Simulation summary

formula, symmetry, system, expt., method, result
B3PAs2, Imm2, "+2.4% biaxial strain in the (100) plane, other dimensions held", -, DFT (PBEsol), wavenumber of the lowest-lying optical phonon at the Brillouin zone centre (negative if imaginary) 179.3 1/cm
Hf3Sn3N8, R3, -, -, DFT (PBEsol), wavenumber of the lowest-lying optical phonon at the Brillouin zone centre (negative if imaginary) 58.29 1/cm
Sc2InGaO6, Cm, uniaxial strain ∥ [010]: +0.75%, -, DFT (PBE), electron band mass 0.45 m_0
RhCuAl2, P4/mmm, -, -, r2SCAN meta-GGA, V/N 13 A^3/atom
MnO2 (manganese(IV) oxide), Pnnm, -, "MnO2 (rutile, P42/mnm): ordered moment = 2.34 μB (for Mn, neutron scattering)", DFT-LDA, density of states within about 0.2 eV of the Fermi energy 0.357 states/eV per atom; maximum atom-resolved spin moment 2.141 μB
Gd2CoIn8, P4/mmm, -, -, PBE+U, E_form -0.3 eV per atom
YAlSi2O7, C2/m, -, -, WC, electron band mass 0.49 m_0
RuPtPdNi, Pmmm, "[001], [010] shear strain component = +3%", -, PET-OMAD-S (machine-learned potential), strain-induced change in total energy 5.002 meV/atom; tangential stress 3.974 GPa
Cs6OCl4, R-3c, +1% biaxial strain parallel to (0001), unstrained Cs6OCl4 (R-3c): volume = 38.18 Å³/atom (diffraction), MACE-MPA-0 (machine-learned potential), V/N 41 A^3/atom
WMo2Te6, P3m1, -, -, rev-vdW-DF2, E_form -0.2 eV per atom
PbSrHfTiO6, Pmm2, with the lattice vectors of BaSrHfTiO6, -, DFT (PBEsol), mean NN distance 2.062 angstrom; mean bond length between the Pb site and its 12 nearest neighbours 2.898 angstrom
Cu2Co3Ni3, P4mm, -, -, SevenNet-0 (machine-learned potential), wavenumber of the lowest-lying optical phonon at the Brillouin zone centre (negative if imaginary) 109.0 1/cm
Ni (nickel), Fm-3m, -, bulk modulus = 186 GPa (isothermal), DFT-LDA, incompressibility 266 GPa
ZnSn3O4, P4mm, -, -, PBE+D3(BJ), a 5.409 angstrom; unit cell dimension c 4.658 angstrom; mass density 5.917 g cm⁻³; mean NN distance 2.096 angstrom; shortest center-to-vertex distance in the Zn coordination polyhedron 2.017 angstrom; longest Zn bond length in the first coordination shell 2.017 angstrom
Heusler LiPd2Ge, Fm-3m, -, -, DFT-LDA, incompressibility 157 GPa
delafossite copper indium oxide, -, uniaxial strain ∥ [0001]: -3%, unstrained CuInO2 (R-3m): volume = 13.60 Å³/atom (diffraction), PET-OMat-S+D3(BJ) (machine-learned potential), V/N 14 A^3/atom